Simulation summary

- Zr$_{2}$Co$_{2}$Ag (No. 71): PET-OMat-S (machine-learned potential) shear modulus (VRH average) 26.78 GPa, Hill Young's modulus E$_{H}$ 75.36 GPa, isotropic Poisson ratio (VRH) 0.407, v$_{L}$ (polycrystal) 4.575 km s⁻¹, aggregate shear-wave velocity V$_{S}$ 1.811 km s⁻¹, Θ$_{D}$ (elastic) 239.5 K
- TiNbAlC (P63mc): GGA-PBEsol K$_{0}$ 169 GPa [experiment: TiNbAlC (alloy, P63/mmc): bulk modulus = 183 GPa (synchrotron XRD in diamond anvil cell)]
- LaBi$_{2}$O$_{4}$Br (No. 123): r²SCAN E$_{form}$ -2.15 eV/atom
- CdHg$_{2}$SnTe$_{4}$ (No. 82): rev-vdW-DF2 E$_{form}$ -0.11 eV/atom
- AgCuAl (No. 187): SevenNet-0 (machine-learned potential) E$_{form}$ -0.08 eV/atom
- CaLiYIn (F-43m): GGA-PBEsol E$_{form}$ -0.31 eV/atom
- tetragonal BiZn4CsAs2 (P4/mmm), -2% strain applied along the [001] axis: r²SCAN density of states N(E) averaged over approximately E$_{F}$ ± 0.2 eV 0.066 states/eV per atom, strain energy per atom 1.352 meV atom⁻¹, uniaxial stress (+ tensile, − compressive) -0.856 GPa
- LaYRu$_{2}$Si$_{2}$ (No. 99): BEEF-vdW density of states N(E) averaged over approximately E$_{F}$ ± 0.2 eV 0.752 states/eV per atom
- GaAsSe$_{4}$ (No. 112): r2SCAN+D3(BJ) volume per atom 28.7 A^3/atom
- KGaSe$_{2}$ (No. 15), biaxially strained by +0.8% in the (001) plane: r²SCAN longest K–X distance (X = first-shell neighbor) 3.556 Å, strain component in the direction normal to (001) -0.273 %
- Ir2Rh (Immm): r²SCAN aggregate shear-wave velocity V$_{S}$ 3.328 km s⁻¹, Θ$_{D}$ (elastic) 455.1 K
- SrIrCuZn (R3m): optB88-vdW volume per atom 21.6 A^3/atom
- SrRh$_{2}$As$_{2}$ (No. 139): WC density of states N(E) averaged over approximately E$_{F}$ ± 0.2 eV 0.643 states/eV per atom
- ceria (CeO$_{2}$), biaxially strained by -3% in the (110) plane: SevenNet-l3i5 (machine-learned potential) strain energy per atom 20.59 meV atom⁻¹, mean biaxial stress (tension positive) -8.323 GPa
- In5Ga2As3Bi4 (R3m), on the lattice of In5Ga2As3Sb4: r²SCAN ⟨d$_{NN}$⟩ 2.654 Å, average distance from the Bi site to its 4 nearest neighbors 2.783 Å
- ZrTaPt (No. 129): HSE E$_{form}$ -0.59 eV/atom